Computed values

Within DFT-r2SCAN, hexagonal Ta$_3$SnS$_6$ (space group P6$_3$/mcm) is found to have a computed band gap of 0.00 eV.
Within r2SCAN+rVV10, tetragonal Mn$_2$BiSrO$_6$ (space group I4mm) is found to have a computed band gap of 0.00 eV.
Within DD-RSH-CAM with spin-orbit coupling, SrLa2Se4 (space group I-42d) is found to have a computed band gap of 2.64 eV.
Within DFT-HSE06, α-PrB$_3$O$_6$ (remark: 4f levels left out) is found to have a computed band gap of 7.40 eV.
triclinic RuSi$_4$P$_4$ (space group P1) was studied in DFT-HSE06, where its computed band gap equals 2.24 eV. In experiments on RuSi4P4 (P1), the optical gap is 1.9 eV (at an unstated temperature, by diffuse reflectance).
Sn2Sb2Te5 (space group P-3m1) was studied in G0W0 with spin-orbit coupling, where its computed band gap equals 0.41 eV.
rhombohedral Sr$_6$ScAlB$_6$O$_{18}$ (space group R$\bar{3}$) was studied in DFT-r2SCAN, where its computed band gap equals 5.37 eV.
Within DFT-HSE06, AgInS2 (space group Pna21) is found to have a computed band gap of 1.66 eV. Measurements on it find a band gap of 1.96 eV (orthorhombic, single crystal).
Within DFT-HSE06, CuAuTeSe3 (space group P21/m) is found to have a computed band gap of 0.49 eV.
Within DFT-HSE06, Mg4CdSe5 (space group P3m1) is found to have a computed band gap of 2.58 eV.
Within DFT-HSE06, rhombohedral InSc$_3$Se$_6$ (space group R3) is found to have a computed band gap of 1.70 eV.
Within DFT-r2SCAN, rhombohedral Hf$_4$KSe$_8$ (space group R$\bar{3}$m) is found to have a computed band gap of 0.00 eV.